[BEEF-vdW] FeSi-type ReSi: volume = 13.8 Å³/atom [measured: volume = 13.61 Å³/atom (diffraction)]
[r²SCAN+D4] ferroelectric NaNO2: bulk modulus = 32 GPa [measured: bulk modulus = 21.9 GPa (single crystal, diamond-anvil single-crystal XRD)]
[PBEsol] tetragonal BiOCl in P4/nmm: lattice constant a = 3.881 Å, lattice constant c = 7.369 Å [measured: a = 3.891, c = 7.369 Å (tetragonal)]
[PBEsol] TmIn3 in Pm-3m: volume = 23.3 Å³/atom [measured: volume = 23.72 Å³/atom (diffraction)]